DFT results

compound, space group, case, observed, method, remark, result
4H-ZnS, P6_3mc, -, ZnS (phase not stated): hole mass = 0.59 m_e, DFT-LDA, -, m_h* (harmonic average over directions) 0.374 m₀
CoIrAl2, P4/mmm, -, -, TPSS, -, DOS within ~0.4 eV of E_F 0.297 states/eV per atom; DOS spin polarization near E_F 33.58 %
AgCu2Sn, Pmm2, -, -, MACE-MPA-0 (machine-learned potential), -, enthalpy of formation 0.06 eV per atom
ZrCl, -, "two-dimensional (2D) nanosheet, two layers, turned 180°, Cl over Cl", -, PBE+D3(BJ), doubtful, DOS within ~0.2 eV of E_F 0.244 states/eV per atom
C15 ZrV2, Fd-3m, -, volume = 17.23 Å³/atom (diffraction), r²SCAN, -, atomic volume 16.4 A^3/atom
OsAsP, P2/m, 1 + 1 superlattice, -, GGA-PBEsol, doubtful, static dielectric constant ε_0 32.2
MoSeTe, -, "sheet, two layers, turned 180°, Se over Mo", -, HSE, -, calculated smallest direct gap 1.300 eV
Bi2AlRuO6, R3, 2 + 2 superlattice, -, GGA-PBEsol, -, net magnetization 0.08 μB per atom
PtS2, -, two-dimensional (2D) nanosheet, -, r²SCAN, -, calculated energy gap 2.03 eV
SnS2, -, "two-dimensional (2D) nanosheet, two layers, turned 180°, S over Sn", -, PBEsol+D3, -, ionization potential 6.80 eV
MgGeO3, Cm, -, "MgGeO3 (Pbca): optical gap = 5.68 eV (polycrystal, 295 K, diffuse reflectance)", PBE0@PBE, -, calculated energy gap 2.75 eV
ZrSnSSe3, P3m1, 1 + 1 superlattice, -, PBE+D3(BJ), -, atomic volume 24.4 A^3/atom
CaPbCl4, R-3m, 1 + 1 superlattice, -, GGA-PBEsol, doubtful, m_h* (harmonic average over directions) 0.949 m₀
InS, -, "two-dimensional (2D) nanosheet, two layers, turned 180°, S over S", -, DFT-LDA, -, EA 5.03 eV
Ga2TeSe, -, "two-dimensional (2D) nanosheet, two layers, turned 180°, Te over Ga", -, HSE, doubtful, ionization potential 5.92 eV
CoNiGe4, P4/mmm, -, -, GGA-PBE, -, mass density 7.300 g cm⁻³; ⟨d_NN⟩ 2.463 Å; unit-cell edge length a 4.033 Å; c-axis lattice parameter 5.708 Å; average nearest-neighbor distance around Ge (CN = 4) 2.470 Å
Zn2STe, P3m1, -, ZnS0.5Te0.5 (alloy): band gap = 2.36 eV, HSE03, -, calculated energy gap 1.00 eV
Ni4SbPAs2, Pmm2, 1 + 1 superlattice, -, GGA-PBEsol, -, mass density 7.841 g cm⁻³; ⟨d_NN⟩ 2.370 Å; unit-cell edge length a 3.628 Å; b lattice parameter 4.964 Å; c-axis lattice parameter 6.319 Å; average nearest-neighbor distance around P (CN = 6) 2.344 Å
Y2ScInN4, R-3m, 1 + 1 superlattice, -, GGA-PBE, -, m_h* (harmonic average over directions) 0.550 m₀
cubic perovskite CsSnBr3, -, -, -, r²SCAN, -, effective mass of electrons 0.14 m₀
HfSiC2, P6_3mc, -, -, MACE-MPA-0+D3(BJ) (machine-learned potential), -, enthalpy of formation 0.06 eV per atom
TaNbSb4, P2/m, 1 + 1 superlattice, -, GGA-PBEsol, -, mass density 9.503 g cm⁻³; ⟨d_NN⟩ 2.840 Å; unit-cell edge length a 8.297 Å; b lattice parameter 3.628 Å; c-axis lattice parameter 9.376 Å; conventional-cell β 109.6 °
FeHgSb2, P-3m1, -, -, GGA-PBE, doubtful: it includes the strain energy of another functional's geometry, enthalpy of formation 0.15 eV per atom
PbHgTe2, -, "sheet, two layers, turned 180°, Te over Te", -, MACE-MPA-0+D3(BJ) (machine-learned potential), -, bilayer binding energy 0.186 J/m^2